Computed values

Formula & Space group & System & expt. & Method & Remark & Result \\
\hline
Ge$_{2}$Bi$_{2}$Te$_{5}$ & Cm & - & Ge2Bi2Te5 (trigonal, P-3m1): density = 7.244 g/cm³ (from X-ray cell) & DFT-PBEsol & - & lattice parameter along the a axis 13.55 Å; lattice constant b 6.098 Å; c-axis length 9.565 Å; ρ$_{calc}$ 7.074 g/cc; average nearest-neighbor distance 2.870 Å; conventional unit-cell parameter β 134.5 ° \\
MoNb$_{3}$O$_{8}$ & Cmmm & - & - & DFT-r2SCAN & - & lattice parameter along the a axis 6.878 Å; lattice constant b 6.915 Å; c-axis length 5.930 Å; ρ$_{calc}$ 5.918 g/cc; average nearest-neighbor distance 2.010 Å; shortest Nb–neighbor distance in the first coordination shell 2.001 Å \\
Co$_{4}$NbTi & F-43m & +1.2% (111) biaxial strain & - & DFT-PBEsol & - & lattice parameter along the a axis 6.645 Å; ρ$_{calc}$ 8.527 g/cc; average nearest-neighbor distance 2.457 Å; shortest Nb–neighbor distance in the first coordination shell 2.733 Å; largest Nb–ligand distance in the first coordination shell 2.886 Å; (111) out-of-plane strain -0.760 % \\
InSc$_{5}$N$_{6}$ & P-3m1 & - & - & DFT (LDA) & - & lattice parameter along the a axis 3.161 Å; c-axis length 15.37 Å; ρ$_{calc}$ 5.288 g/cc; average nearest-neighbor distance 2.221 Å \\
Ge2PBr & - & sheet, -2.4% uniaxial strain along a shortest lattice vector & - & DFT-PBE & - & lattice parameter along the a axis 3.690 Å; lattice constant b 4.648 Å; average nearest-neighbor distance 2.501 Å; z$_{max}$ − z$_{min}$ of the atomic positions 8.711 Å; shortest P–neighbor distance in the first coordination shell 2.418 Å; largest P–ligand distance in the first coordination shell 2.494 Å \\
Rh$_{2}$LiAs & Fm-3m & pressurized to 3 GPa & - & DFT-PBEsol & - & lattice parameter along the a axis 5.828 Å; ρ$_{calc}$ 9.654 g/cc; average nearest-neighbor distance 2.523 Å; shortest As–neighbor distance in the first coordination shell 2.523 Å; largest As–ligand distance in the first coordination shell 2.523 Å; (V − V$_{0}$)/V$_{0}$ -1.516 % \\
PtZrS$_{4}$ & P2/m & - & - & PBE+D3(BJ) & - & lattice parameter along the a axis 5.608 Å; lattice constant b 3.609 Å; c-axis length 5.829 Å; ρ$_{calc}$ 5.843 g/cc; average nearest-neighbor distance 2.451 Å; conventional unit-cell parameter β 92.90 ° \\
MoWTa$_{2}$Se$_{8}$ & P3m1 & - & - & PBE+D3(BJ) & - & lattice parameter along the a axis 3.351 Å; c-axis length 25.34 Å; ρ$_{calc}$ 8.580 g/cc; average nearest-neighbor distance 2.562 Å \\
GeSiO$_{4}$ & F-43m & - & - & DFT-PBE & doubtful & lattice parameter along the a axis 7.724 Å \\
Pb$_{3}$Mg$_{2}$S$_{4}$Se & Imm2 & +2% (001) biaxial strain & - & DFT-PBEsol & - & lattice parameter along the a axis 4.037 Å; lattice constant b 5.899 Å; c-axis length 19.99 Å; ρ$_{calc}$ 6.120 g/cc; average nearest-neighbor distance 2.750 Å; shortest Pb–neighbor distance in the first coordination shell 2.817 Å \\
NaCsSe & P4/nmm & - & a = 4.99, c = 8.087 Å (diffraction) & DFT-PBE & - & lattice parameter along the a axis 5.030 Å; c-axis length 8.228 Å; ρ$_{calc}$ 3.747 g/cc; average nearest-neighbor distance 3.246 Å \\
AlGa$_{5}$As$_{6}$ & R3 & +3.6% (0001) biaxial strain & - & DFT-PBE & - & lattice parameter along the a axis 7.290 Å; c-axis length 19.82 Å; ρ$_{calc}$ 4.506 g/cc; average nearest-neighbor distance 2.513 Å; shortest Al–neighbor distance in the first coordination shell 2.503 Å; largest Al–ligand distance in the first coordination shell 2.543 Å \\
trigonal GST-147 & - & -1.2% (0001) biaxial strain & unstrained GeSb4Te7 (trigonal, P-3m1): a = 4.25, c = 23.852 Å, density = 6.503 g/cm³ (calculated from lattice parameters) & rVV10 & - & lattice parameter along the a axis 4.325 Å; c-axis length 24.25 Å; ρ$_{calc}$ 6.139 g/cc; average nearest-neighbor distance 3.059 Å; shortest Ge–neighbor distance in the first coordination shell 3.040 Å; largest Ge–ligand distance in the first coordination shell 3.040 Å \\
Pd & Fm-3m & at 2.5 GPa & Pd (Fm-3m) at ambient pressure: a = 3.891 Å; Pd (cubic, Fm-3m) at ambient pressure: density = 12.02 g/cm³ (293 K) & DFT-PBEsol & - & lattice parameter along the a axis 3.857 Å; ρ$_{calc}$ 12.31 g/cc; average nearest-neighbor distance 2.728 Å; shortest Pd–neighbor distance in the first coordination shell 2.728 Å; largest Pd–ligand distance in the first coordination shell 2.728 Å; (V − V$_{0}$)/V$_{0}$ -1.172 % \\
Cu$_{3}$Li$_{3}$PAs & P3m1 & ε_[1-100] = +2%, uniaxial & - & DFT-PBEsol & - & lattice parameter along the a axis 4.117 Å; c-axis length 7.442 Å; ρ$_{calc}$ 4.902 g/cc; average nearest-neighbor distance 2.394 Å; shortest As–neighbor distance in the first coordination shell 2.381 Å; largest As–ligand distance in the first coordination shell 2.753 Å \\
Ga2BP3 & Imm2 & -1.5% biaxial strain in the (001) plane & - & DFT-PBEsol & - & lattice parameter along the a axis 3.535 Å; lattice constant b 10.69 Å; c-axis length 5.255 Å; ρ$_{calc}$ 4.068 g/cc; average nearest-neighbor distance 2.092 Å; shortest Ga–neighbor distance in the first coordination shell 2.305 Å \\
TiMg$_{2}$GeO$_{6}$ & R3 & - & - & DFT-PBEsol & - & lattice parameter along the a axis 5.017 Å; c-axis length 13.76 Å; ρ$_{calc}$ 4.403 g/cc; average nearest-neighbor distance 1.903 Å \\
SiGe & P3m1 & +0.75% biaxial strain in the (0001) plane & - & DFT-PBEsol & - & lattice parameter along the a axis 3.962 Å; c-axis length 9.580 Å; ρ$_{calc}$ 3.853 g/cc; average nearest-neighbor distance 2.391 Å; shortest Si–neighbor distance in the first coordination shell 2.347 Å; largest Si–ligand distance in the first coordination shell 2.420 Å \\
AuCu2Sn & Amm2 & - & - & DFT-PBE & - & lattice parameter along the a axis 4.353 Å; lattice constant b 5.946 Å; c-axis length 10.24 Å; ρ$_{calc}$ 11.10 g/cc; average nearest-neighbor distance 2.714 Å \\
CrVNd$_{2}$O$_{6}$ & P4/mmm & - & - & DFT-PBE & - & lattice parameter along the a axis 3.871 Å; c-axis length 7.691 Å; ρ$_{calc}$ 7.024 g/cc; average nearest-neighbor distance 2.080 Å; shortest Nd–neighbor distance in the first coordination shell 2.694 Å; largest Nd–ligand distance in the first coordination shell 2.763 Å \\
Al$_{2}$BiScO$_{6}$ & R3 & - & - & DFT-PBE & - & lattice parameter along the a axis 5.273 Å; c-axis length 13.37 Å; ρ$_{calc}$ 6.251 g/cc; average nearest-neighbor distance 1.972 Å; shortest Al–neighbor distance in the first coordination shell 1.886 Å; largest Al–ligand distance in the first coordination shell 2.003 Å \\
HfZrC2 & R-3m & at 2.5 GPa & - & DFT-PBE & - & lattice parameter along the a axis 3.297 Å; c-axis length 16.15 Å; ρ$_{calc}$ 9.626 g/cc; average nearest-neighbor distance 2.326 Å; shortest Zr–neighbor distance in the first coordination shell 2.342 Å; largest Zr–ligand distance in the first coordination shell 2.342 Å \\
Ni$_{4}$FeLa & P-6m2 & +0.75% (0001) biaxial strain & - & DFT-PBEsol & - & lattice parameter along the a axis 5.006 Å; c-axis length 3.898 Å; ρ$_{calc}$ 8.432 g/cc; average nearest-neighbor distance 2.503 Å; shortest Ni–neighbor distance in the first coordination shell 2.424 Å; largest Ni–ligand distance in the first coordination shell 2.509 Å \\
ReMo$_{3}$S$_{8}$ & Pmm2 & +1% (010) biaxial strain & - & PBE+D3(BJ) & - & lattice parameter along the a axis 3.165 Å; lattice constant b 11.99 Å; c-axis length 5.504 Å; ρ$_{calc}$ 5.806 g/cc; average nearest-neighbor distance 2.396 Å; shortest Mo–neighbor distance in the first coordination shell 2.400 Å \\
NiCoTiSi$_{6}$ & P3m1 & ε_[1-100] = -2%, uniaxial & - & DFT-PBEsol & - & lattice parameter along the a axis 3.616 Å; c-axis length 10.77 Å; ρ$_{calc}$ 4.479 g/cc; average nearest-neighbor distance 2.312 Å; shortest Ti–neighbor distance in the first coordination shell 2.575 Å; largest Ti–ligand distance in the first coordination shell 2.832 Å \\
rock-salt sodium hydride & - & - & a = 4.89 Å (rock salt), density = 1.39 g/cm³ (298 K) & DFT-PBEsol & - & lattice parameter along the a axis 4.795 Å; ρ$_{calc}$ 1.446 g/cc; average nearest-neighbor distance 2.397 Å; shortest H–neighbor distance in the first coordination shell 2.397 Å; largest H–ligand distance in the first coordination shell 2.397 Å \\
CdPbSSe & P6$_{3}$mc & ε_[0001] = -1.5%, uniaxial & - & DFT-PBE & - & lattice parameter along the a axis 4.198 Å; c-axis length 15.43 Å; ρ$_{calc}$ 6.075 g/cc; average nearest-neighbor distance 2.689 Å; shortest Cd–neighbor distance in the first coordination shell 2.591 Å; largest Cd–ligand distance in the first coordination shell 2.696 Å \\
TiPbCl$_{6}$ & R3 & +2% (0001) biaxial strain & - & rev-vdW-DF2 & - & lattice parameter along the a axis 6.933 Å; ρ$_{calc}$ 3.433 g/cc; average nearest-neighbor distance 2.420 Å; shortest Cl–neighbor distance in the first coordination shell 2.334 Å; largest Cl–ligand distance in the first coordination shell 2.392 Å \\
Ti$_{2}$NbHfSi$_{4}$ & Pmmm & - & - & DFT-r2SCAN & - & lattice parameter along the a axis 3.643 Å; lattice constant b 4.524 Å; c-axis length 7.559 Å; ρ$_{calc}$ 6.390 g/cc; average nearest-neighbor distance 2.599 Å; shortest Nb–neighbor distance in the first coordination shell 2.669 Å \\
GaInNAs & R3m & - & - & DFT-PBE & - & lattice parameter along the a axis 3.812 Å; c-axis length 18.77 Å; ρ$_{calc}$ 5.767 g/cc; average nearest-neighbor distance 2.158 Å; shortest N–neighbor distance in the first coordination shell 1.963 Å; largest N–ligand distance in the first coordination shell 1.963 Å \\
Na$_{2}$CoGe$_{2}$O$_{6}$ & Fdd2, no. 43 & - & - & PBE+U & - & lattice parameter along the a axis 7.500 Å; lattice constant b 21.96 Å; c-axis length 7.754 Å \\
sodium ferrite (NaFeO$_{2}$) & C2/m & -0.75% (001) biaxial strain & unstrained NaFeO2 (phase not stated): density = 4.05 g/cm³ & DFT-PBE & - & lattice parameter along the a axis 5.334 Å; lattice constant b 2.990 Å; c-axis length 5.679 Å; ρ$_{calc}$ 4.286 g/cc; average nearest-neighbor distance 2.121 Å; shortest O–neighbor distance in the first coordination shell 2.035 Å \\